Computed values

formula; symmetry; case; observed; theory; remark; result
krutaite (CuSe2); -; -; band gap 0 eV (a metal, no gap); LDA; -; calculated band-gap energy 0.00 eV
Cd2MgSeTe2; P3m1; -; -; PET-OMat-S+D3(BJ) (machine-learned potential); -; formation energy -0.58 eV/atom
Al4NPAs2; R3m, #160; under 6 GPa; -; r2SCAN; -; volumetric change -5.630 %
CaIn2SbP; P63mc; -; -; PBE; -; formation energy -0.49 eV/atom
Yb2SO; P4/mmm; -; -; PBEsol; -; effective mass of electrons 0.31 m_0
HfTe2; P-3m1, #164; +2.4% axial strain in the [0001] direction; -; LDA; without LO-TO splitting; maximum zone-center phonon frequency (no LO-TO splitting) 183 cm-1
GeSe; F-43m, #216; -; GeSe (Pnma): volume 22.91 Å³/atom (diffraction); LDA; -; atomic volume 29.1 Å3/atom
AgBPb; P63/mmc, #194; -; -; rev-vdW-DF2; -; density of states within about 0.2 eV of the Fermi energy 0.200 states/eV per atom
SnCl2; -; two-dimensional crystal; -; PBEsol; -; "mean nearest-neighbour (NN) spacing 2.842 Å; height difference Δz between the highest and lowest atoms 3.002 Å; unit-cell edge length a 4.180 Å; Sn-site bond length averaged over the 6 nearest neighbours 2.842 Å"
BaCd; Pm-3m, #221; -; -; r2SCAN; -; atomic volume 38.1 Å3/atom
Sc3InN4; Pm-3m, #221; -; -; r2SCAN; -; "VRH Poisson's ratio 0.216; isotropic aggregate V_P 8.601 km/s; v_t (polycrystal) 5.175 km/s; Debye temperature from elastic constants 748.3 K"
Au3Ag5; Pm, #6; +1% axial strain in the [100] direction; -; SevenNet-l3i5 (machine-learned potential); -; atomic volume 18.1 Å3/atom
β-BiF3; -; -; -; LDA (VWN); -; calculated minimum direct energy gap 5.146 eV
PbGe4Se3Te2; R3m; +2.4% biaxial strain in the (0001) plane; -; PBEsol; -; calculated band-gap energy 0.33 eV
Ba2ZrHfO6; P4/mmm; -; -; PBE; -; calculated band-gap energy 3.27 eV
Sn4S5Se3; -; two-dimensional crystal, +1% in-plane uniaxial strain perpendicular to the shortest lattice vector; -; PW91; doubtful; valence band maximum below the vacuum level 6.19 eV
Mg4S3Te; Pm, #6; +2.25% axial strain in the [010] direction; -; PBEsol; -; "energy difference ΔE with respect to the unstrained lattice 1.635 meV per atom; tension-positive uniaxial stress 0.929 GPa"
AlN; P63/mmc, #194; NiAs-type before relaxation; -; PBE; doubtful: it includes the strain energy of another functional's geometry; total energy per atom referenced to the zinc-blende (B3) structure 307.8 meV per atom
RhCu2; P-3m1; -; -; r2SCAN; -; "ρ_calc 10.22 g cm⁻³; mean nearest-neighbour (NN) spacing 2.544 Å; unit-cell edge length a 2.618 Å; c-axis lattice parameter 6.292 Å; Rh-site bond length averaged over the 12 nearest neighbours 2.622 Å"
AlCu; P4/mmm, #123; -; AlCu (C2/m): formation enthalpy -9.8 kcal/mol (298 K); r²SCAN+rVV10; -; formation energy -0.17 eV/atom
AlTaC2; P63mc, #186; -; -; PBEsol; doubtful; static dielectric constant ε_0 21.3
GaAl2N3; Immm, #71; +0.8% axial strain in the [100] direction; -; PBEsol+D3(BJ); doubtful; hole eff. mass (directional harmonic avg.) 0.734 m_0
Sn2CGe; P-4m2, #115; under 2 GPa; -; r2SCAN; -; density of states within about 0.2 eV of the Fermi energy 0.089 states/eV per atom
Ni2Cu5; R-3m; +2.4% biaxial strain in the (0001) plane; -; LDA; -; "density of states within about 0.2 eV of the Fermi energy 0.544 states/eV per atom; energy difference ΔE with respect to the unstrained lattice 13.44 meV per atom; average in-plane stress (σ_xx + σ_yy)/2 (tensile > 0) 8.055 GPa"
NbMoCN; P3m1, #156; +2.4% (0001) biaxial strain; -; AM05; -; atomic volume 10.8 Å3/atom
Pb3C5; P3m1, #156; -; -; PBEsol; -; atomic volume 14.9 Å3/atom
In4TeSe2S; Fmm2, #42; -1% (001) biaxial strain; -; PBE; -; atomic volume 29.7 Å3/atom
TiZr2N3; P-3m1, #164; -; -; LAK; -; density of states within about 0.2 eV of the Fermi energy 0.346 states/eV per atom
WMoS2Se2; P3m1; -1.2% biaxial strain in the (0001) plane; -; PBE+D3(BJ); -; strain perpendicular to the (0001) plane 0.442 %
BiSbS3; -; two-dimensional crystal; -; MS2; -; calculated band-gap energy 0.78 eV
LaHg; Pm-3m, #221; lattice fixed to that of LaZn; -; LDA; without LO-TO splitting; maximum zone-center phonon frequency (no LO-TO splitting) 109 cm-1
MoSTe; -; two-dimensional crystal, ε_biax = -1% in plane; -; HSE06@PBE; -; calculated band-gap energy 1.67 eV